Simulation summary

Nb$_{2}$In [I4/mmm] was studied in DFT (PBEsol), where its electronic density of states near the Fermi level (within about 0.2 eV) equals 0.885 states/eV per atom, its mean Fermi velocity ⟨v$_{F}$⟩ equals 3.279 10⁵ m/s, its G$_{VRH}$ equals 67.23 GPa, its VRH-averaged elastic modulus E equals 174.7 GPa, its C$_{11}$ equals 213.4 GPa and its C$_{12}$ equals 147.2 GPa. AuPbTeF [P4/nmm] (at 6 GPa) was studied in hybrid DFT (HSE06), where its calculated minimum direct band gap equals 1.537 eV. Within DFT (PBEsol), BaPtGaSn$_{2}$ [I4mm] is found to have an atomic volume of 24.6 A^3/atom. Within HISS, HgZn$_{2}$SeTe$_{2}$ [Imm2] (under uniaxial strain of +1% in the [010] direction, other dimensions fixed) is found to have a lowest zone-center optical phonon frequency (negative if imaginary) of 33.32 cm⁻¹. Ir5Pt3 [P4/mmm] (on the lattice of Ir5Rh3) was studied in DFT (PBEsol), where its electronic density of states near the Fermi level (within about 0.2 eV) equals 1.170 states/eV per atom. Ga$_{3}$Te$_{2}$ [C2/m] was studied in DFT (PBEsol), where its electronic density of states near the Fermi level (within about 0.4 eV) equals 0.319 states/eV per atom and its highest zone-center phonon frequency of the computed cell equals 143.9 cm⁻¹. HfVC [Fmmm] was studied in PET-OMat-S (machine-learned potential), where its G$_{VRH}$ equals 100.2 GPa, its VRH-averaged elastic modulus E equals 258.7 GPa, its ν$_{H}$ equals 0.291, its longitudinal wave velocity of the polycrystalline aggregate equals 5.610 km s⁻¹, its speed of sound (shear waves, polycrystal) equals 3.043 km s⁻¹ and its elastic Debye temperature θ$_{D}$ equals 437.3 K. Within r2SCANh, AlInN2 [P-4m2] (+1% uniaxial strain along [100]) is found to have a calculated E$_{g}$ of 2.15 eV. Measurements on Al0.5In0.5N (alloy, wurtzite, P63mc) find an optical gap of 2.56 eV (film, sputtered on sapphire, degenerate n-type 10^20-10^21 cm-3, Burstein-Moss shifted). Ta$_{3}$Pt$_{2}$ [Fmmm] was studied in hybrid DFT (HSE06), where its calculated E$_{g}$ equals 0.00 eV. Within DFT (PBEsol), delta-Al$_{3}$Ni$_{2}$ [P$\bar{3}$m1] is found to have an electronic density of states near the Fermi level (within about 0.2 eV) of 0.260 states/eV per atom. InAuSn [F-43m] (on the lattice of InNiSn) was studied in DFT (r2SCAN), where its average nearest-neighbor distance ⟨d$_{NN}$⟩ equals 2.671 angstrom and its average distance from the Au site to its 8 nearest neighbors equals 2.671 angstrom. Within r2SCAN-L, rhodium metal (Rh) [P6$_{3}$/mmc] is found to have an atomic volume of 14.1 A^3/atom. In experiments on Rh (Fm-3m), the volume is 13.75 Å³/atom (diffraction). Within DFT (PBEsol), polar orthorhombic zirconium dioxide (+1% isotropic strain within the (010) plane) is found to have a calculated E$_{g}$ of 3.80 eV. In experiments on unstrained ZrO2 (P21/c), the band gap is 5.5 eV. Within r2SCANh, lanthanum gallate (LaGaO$_{3}$) [P6$_{3}$/mmc] is found to have a calculated minimum direct band gap of 4.101 eV. Experiment gives LaGaO3 (orthorhombic perovskite, Pnma) a band gap of 4.4 eV. SnTaS3Se [P3m1] was studied in DFT (LDA), where its electronic density of states near the Fermi level (within about 0.2 eV) equals 0.344 states/eV per atom. TiTa$_{2}$Ru [I4/mmm] was studied in DFT (r2SCAN), where its cell parameter a equals 4.438 angstrom, its c equals 13.30 angstrom, its mass per unit volume equals 12.95 g/cm3 and its average nearest-neighbor distance ⟨d$_{NN}$⟩ equals 2.738 angstrom.